First-principles data

Hf5ZrGa3N3 in Cm | DFT (r2SCAN) | theoretical band gap 0.00 eV
NbAs in I4₁md | DFT (r2SCAN) | lattice constant a 3.458 Å | lattice constant c 11.77 Å | density 7.922 g/cm³ | mean distance to the nearest neighbour 2.624 Å | mean distance from Nb to its 6 nearest neighbours 2.628 Å [measured: a = 3.452, c = 11.673 Å (tetragonal NbAs-type, 300 K, powder XRD), density 7.93 g/cm³ (tetragonal)]
MgAuO₂ in C2/m | DFT-PBEsol (remark: without LO-TO splitting) | highest zone-center phonon 599 cm-1
AgAuBr2Cl2 in P-1, -1.5% biaxial strain in the (001) plane | rVV10 (remark: without LO-TO splitting) | highest zone-center phonon 310 cm-1
Sc₄InSnC₂ in P6̄m2 | DFT-PBEsol | volume 17.9 Å³/atom
LaNi₂Ga in R3̄m | PET-OMat-S (machine-learned potential) | lowest optical phonon at the zone centre (negative if imaginary) 84.39 cm⁻¹
PbSe₂ in Pa3̄ | HISS | lowest optical phonon at the zone centre (negative if imaginary) 13.81 cm⁻¹
Rb2Cd2F4BrCl in I4mm, at 1 GPa | PBE0 | theoretical smallest direct gap 5.436 eV
CdZn₄O₅ in I4̄m2 | DFT (LDA) (remark: doubtful: the gap is so narrow that the bands may be inverted) | hole mass (harmonic mean over directions) 0.208 m_e
cubic antiperovskite Ca₃SnO, (111) biaxial strain, ε = +0.75% | vdW-DF2 | volume 23.8 Å³/atom [measured: unstrained Ca3SnO (Pm-3m): volume 22.59 Å³/atom (diffraction)]
YB₂ in I4/mmm | DFT (LDA) | density of states within about 0.2 eV of the Fermi level 0.549 states/eV per atom | mean Fermi velocity 5.436 10⁵ m/s
Hg₃ZnSeTe₃ in Pmm2, (001) biaxial strain, ε = +2.4% | Stillinger-Weber (force field) | lowest optical phonon at the zone centre (negative if imaginary) 39.96 cm⁻¹
Sc4AlN5 in I4/m | DFT-PBEsol | formation energy -1.85 eV/atom
L21 TaNi₂Ga, same cell size and shape as HfNi₂Ga | DFT-PBEsol | magnetic moment 0.00 μB/atom
Sc2SbTe in P-6m2 | hybrid DFT (HSE06) | theoretical band gap 0.00 eV
ScMnFe2Co2 in Imm2 | DFT-PBEsol | bulk modulus 144 GPa